When CoAuSn6 (11-20) (R-3) (12.6 Å slab) is calculated with HSE06 (remark: doubtful: it includes the strain energy of another functional's geometry), the surface energy per unit area is 0.7 J/m2.

When Fe8Ga (I4/mmm) is calculated with PBEsol+DMFT, the maximum long-time d-shell magnetic moment in the paramagnetic phase is 2.048 Bohr magnetons and the largest instantaneous d-shell magnetic moment is 2.486 Bohr magnetons.

We ran OFR2 on In4Sb4Se3S (Cm) and found that its hole effective mass (harmonic mean over directions) is 0.950 m0.

We ran HSE06 on the (101) surface of Mg2Au3Bi (P4/mmm) (9.5 Å film) and found that its WF is 3.9 eV.

When Cu2GaBS4 (Ama2) is calculated with PET-MAD-S 1.6 (machine-learned potential), the Debye temperature derived from elastic moduli is 407.3 K.

When MgB2C2 (001) (Pnnm) (5.5 Å slab) is calculated with HSE06, the computed VBM–CBM gap is 2.0 eV.

When L12 MnNi3 (Pm-3m) is calculated with OFR2, the volume per atom is 11 Å³ per atom. In experiments on it, the volume is 11.60 Å³/atom (diffraction).

When CdSnSb2 (110) (I-42d) (4.6 Å slab) is calculated with LDA, the E_vac − E_CBM is 4.3 eV.

We ran PBEsol on substitutional cobalt on the nickel site in Pt3Ni (Pmmm) (substituted fraction x = 1/8) and found that its DOS within ~0.4 eV of EF is 1.514 states/eV per atom, its near-EF spin polarization is -20.44 %, its total spin moment ms of the cell is 11.38 Bohr magnetons and its maximum spin magnetic moment on a single atom is 2.001 Bohr magnetons.

We ran LDA on Sc2Mo2C3 (C2/m) and found that its computed VBM–CBM gap is 0.0 eV.

When substitutional bromine on the boron site (site 2 of 3) in YB4 (P4/mbm) (dopant: Br, 3.12%) is calculated with r²SCAN, the DOS within ~0.4 eV of EF is 0.152 states/eV per atom.

When Cs2Po5 (001) (C2/m) (5.3 Å slab) is calculated with r²SCAN, the ionisation energy is 3.3 eV.

We ran PBEsol on Ca2Au2Cu (100) (Immm) (4.2 Å slab) and found that its surface energy per unit area is 1.0 J/m2.

We ran HISS on the (11-20) surface of RbSnInCl6 (P312) (10.6 Å film) and found that its E_vac − E_CBM is 3.1 eV.

We ran r²SCAN on A15 Ti3Au and found that its DOS within ~0.4 eV of EF is 0.996 states/eV per atom.

When TiCuAl (11-20) (P-6m2) (8.4 Å slab) is calculated with r²SCAN, the average distance from each atom to its closest neighbor is 2.521 Å, the vertical distance between the film's topmost and bottommost nuclei is 6.615 Å and the shortest interatomic distance is 2.375 Å.

We ran optB88-vdW on Na substituting for Ca in CaZrF6 (Cmme) (1 in 4) and found that its total spin moment ms of the cell is 0.984 Bohr magnetons and its maximum spin magnetic moment on a single atom is 0.136 Bohr magnetons.

When AuCl2 (Cmce) is calculated with rVV10, the cell length a is 6.765 Å, the b is 7.702 Å, the c lattice constant is 5.884 Å, the ρ is 5.803 g cm⁻³, the average distance from each atom to its closest neighbor is 2.460 Å and the average distance between Cl and its 2 nearest neighbours is 2.460 Å. In experiments on AuCl2 (phase not stated), the density is 5.1 g/cm³ (288 to 298 K).

When a neutral arsenic monovacancy (site 4 of 4) in In3Al3As4Sb2 (Cm) (36-site supercell) is calculated with r²SCAN, the average displacement of first-nearest-neighbor atoms away from the defect site is -0.231 Å and the largest displacement of a host atom is 1.005 Å.

When a neutral As vacancy (site 3 of 4) in Al4B3P3As4 (R3m) (56-atom cell) is calculated with r²SCAN, the computed energy gap between occupied and unoccupied states is 0.000 eV.

When the (0001) surface of MgAg4Al2 (R-3m) (20.8 Å film) is calculated with HSE06, the computed VBM–CBM gap is 0.0 eV.

When YPt2Cu (P4/mmm) is calculated with PBEsol, the DOS within ~0.4 eV of EF is 0.167 states/eV per atom.

When substitutional arsenic on the selenium site in Cu2InSeS2 (Cc) (substituted fraction x = 1/6) is calculated with r²SCAN+rVV10 (remark: doubtful: it includes the strain energy of another functional's geometry), the substitution energy is 1.1 eV.

We ran r²SCAN on substitutional germanium on the gallium site (next to 2 As and 2 P) in Ga3Al2P2As3 (C2) (dopant: Ge, 8.33%) and found that its computed largest gap near EF is 1.527 eV and its computed energy gap between occupied and unoccupied states is 0.000 eV.

When Ni2Cu4Al (11-20) (R3m) (3.8 Å slab) is calculated with PBEsol, the DOS within ~0.2 eV of EF is 0.828 states/eV per atom and the maximum spin magnetic moment on a single atom is 0.625 Bohr magnetons.

When TlO3Cl (11-20) (R3m) (11.9 Å slab) is calculated with HSE06, the computed direct gap Eg,dir is 5.692 eV.

We ran TM on Nb3AuN (R-3m) and found that its DOS within ~0.4 eV of EF is 0.742 states/eV per atom.

We ran r²SCAN on MgScHfFe (110) (P4mm) (10.8 Å slab) and found that its WF is 3.8 eV.

When substitutional gallium on the germanium site in HfRh6Ge3P (P-6m2) (substituted fraction x = 1/9) is calculated with PBEsol, the substitution energy is 0.0 eV.

We ran LDA on substitutional selenium on the chlorine site in Rb2AuCl (R-3m) (substituted fraction x = 1/7) and found that its total spin moment ms of the cell is 1 Bohr magnetons and its maximum spin magnetic moment on a single atom is 0.699 Bohr magnetons.

When a neutral carbon monovacancy (next to 2 Si and 2 W) in WTi2SiC4 (Pm) (32-site supercell) is calculated with PBEsol, the DOS within ~0.4 eV of EF is 0.380 states/eV per atom.

We ran revTPSS on Na3Ba3AsSb2 (P-62m) and found that its electron effective mass is 0.22 m0.